{"compound": "Ba1 Cl4 F2 Si1", "space_group": "I4/mmm, #139", "method": "AM05", "volume per atom [Å^3/atom]": 29.6}
{"compound": "Rb3TeO3F3", "space_group": "R3", "method": "r²SCAN", "average electron effective mass [m_0]": 0.67}
{"compound": "SiO2 (silica)", "space_group": "P6322, #182", "method": "DFT-LDA", "directionally averaged long-wavelength refractive index": 1.473, "double refraction (n_e − n_o)": 0.005, "experiment": "SiO2 (amorphous, fused silica): refractive index = 1.55 (at 200 nm); SiO2 (quartz (amethyst), P3121): size of the birefringence = 0.009 (single crystal)"}
{"compound": "Au1 Lu1 Pt1 Rh1", "space_group": "Pmmm, #47", "method": "HISS", "wavenumber of the lowest-lying optical phonon at the Brillouin zone centre (negative if imaginary) [cm^-1]": 99.72}
{"compound": "ordered RaSr0.5Ca0.5Br4", "space_group": "C2/m, #12", "system": "+3% uniaxial strain parallel to [010]", "method": "GGA-PBEsol", "theoretical E_g (direct) [eV]": 4.170}
{"compound": "Cs1 Li2 Rb1 Se4 Zr1", "space_group": "P2, #3", "method": "N12-SX", "theoretical energy band gap [eV]": 3.53}
{"compound": "Cu1 Ni1 Pd1 Sn2", "space_group": "P3m1, #156", "method": "r²SCAN", "volume per atom [Å^3/atom]": 17.2}
{"compound": "Pd5SnSe2", "space_group": "I4/mmm", "system": "+1.5% biaxial strain in the (001) plane", "method": "rVV10", "wavenumber of the lowest-lying optical phonon at the Brillouin zone centre (negative if imaginary) [cm^-1]": 61.44}
{"compound": "Nb1 Ti2", "space_group": "Fd-3m, #227", "system": "keeping the NbV2 lattice", "method": "optB88-vdW", "DOS near E_F (about ±0.2 eV) [states/eV per atom]": 1.654}
{"compound": "Hg3Zn3Se4Te2", "space_group": "Cm", "system": "at 1.5 GPa", "method": "Stillinger-Weber (force field)", "volume per atom [Å^3/atom]": 26.6}
{"compound": "ordered Zn0.75Cd0.25O2", "space_group": "R-3, #148", "method": "HSE", "frequency of the highest optical mode at Γ in the computed cell [cm^-1]": 963.7, "mixing energy relative to ZnO2 and CdO2 in the Pa-3 structure [meV/atom]": 22.05}
{"compound": "Ni3 Rh2", "space_group": "I4/mmm, #139", "method": "r²SCAN", "ΔH_f [eV/atom]": 0.03}
{"compound": "Cs2 H9 Mg3 Rb1", "space_group": "R-3m, #166", "method": "GGA-PBEsol", "bulk modulus K [GPa]": 25}
{"compound": "F1 Li6 O5 P1", "space_group": "F-43m, #216", "method": "DSH", "theoretical energy band gap [eV]": 10.13}
{"compound": "Al1 Hf1 Ni1 Zn1", "space_group": "F-43m, #216", "method": "TPSS", "volume per atom [Å^3/atom]": 14.7}
{"compound": "ordered Ba1.5Sr0.5HfSe0.5S3.5", "space_group": "P1, #1", "method": "GGA-PBEsol", "remark": "doubtful", "average electron effective mass [m_0]": 2.05}
{"compound": "Mg1 O6 Sc2 Sn1", "space_group": "R3, #146", "method": "G0W0+BSE", "index of refraction at 589 nm (excitons included)": 2.019}
{"compound": "MoN (molybdenum mononitride)", "space_group": "P63/mmc, #194", "system": "+1.2% isotropic strain within the (11-20) plane", "method": "SevenNet-0 (machine-learned potential)", "volume per atom [Å^3/atom]": 10.3, "experiment": "unstrained MoN (P63mc): volume = 10.01 Å³/atom (diffraction)"}
{"compound": "Ca1 F6 Ni1", "space_group": "R-3, #148", "system": "+3% uniaxial strain parallel to [1-100]", "method": "r2SCAN+rVV10", "E_strained − E_unstrained [meV/atom]": 0.825, "σ (uniaxial, tension positive) [GPa]": 0.720}
{"compound": "S1 Te1 Ti1", "space_group": "C2/m, #12", "method": "N12-SX", "theoretical energy band gap [eV]": 0.00}
{"compound": "Al1 Cs1 Se2", "space_group": "Ama2, #40", "system": "keeping the CsAlTe2 lattice", "method": "RS-DDH", "theoretical E_g (direct) [eV]": 4.457}
{"compound": "Pt2 Ru1 Zn1", "space_group": "P4/mmm, #123", "method": "PET-MAD-S 1.6 (machine-learned potential)", "Hill-averaged shear modulus G_H [GPa]": 77.37, "Hill-averaged Young's modulus [GPa]": 207.0, "elastic stiffness coefficient c11 [GPa]": 271.5, "elastic stiffness coefficient c12 [GPa]": 202.4, "elastic stiffness coefficient c13 [GPa]": 170.1, "elastic stiffness coefficient c33 [GPa]": 283.8}
{"compound": "ordered Ga0.4Al0.6As", "space_group": "Cm, #8", "system": "uniaxial strain ∥ [100]: -2.4%, transverse dimensions constant", "method": "GFN1-xTB (tight binding)", "E_strained − E_unstrained [meV/atom]": 4.697, "σ (uniaxial, tension positive) [GPa]": -2.822}
{"compound": "Au1 Bi2 K4 Rb1", "space_group": "R-3m, #166", "method": "GGA-PBEsol", "volume per atom [Å^3/atom]": 38.3}